We ran PBE+D3(BJ) on tetragonal Na2AgN (space group P4/mmm) and found that its density of states at the Fermi level is 0.244 states/eV per atom and its mean Fermi velocity is 2.281 10⁵ m/s.
We ran PBE on ZnHF (space group F-43m) and found that its volume is 10 Å³/atom.
When a two-dimensional crystal of W3SnSe6Te2 is calculated with PBE0@PBE (remark: doubtful: the step to a band edge, which was taken from another method's bands, may not hold here), the theoretical band gap is 0.8 eV.
We ran PBEsol on MnSiN2 (space group Pna21) and found that its volume is 10 Å³/atom. Experimentally, it has a volume of 10.83 Å³/atom (diffraction).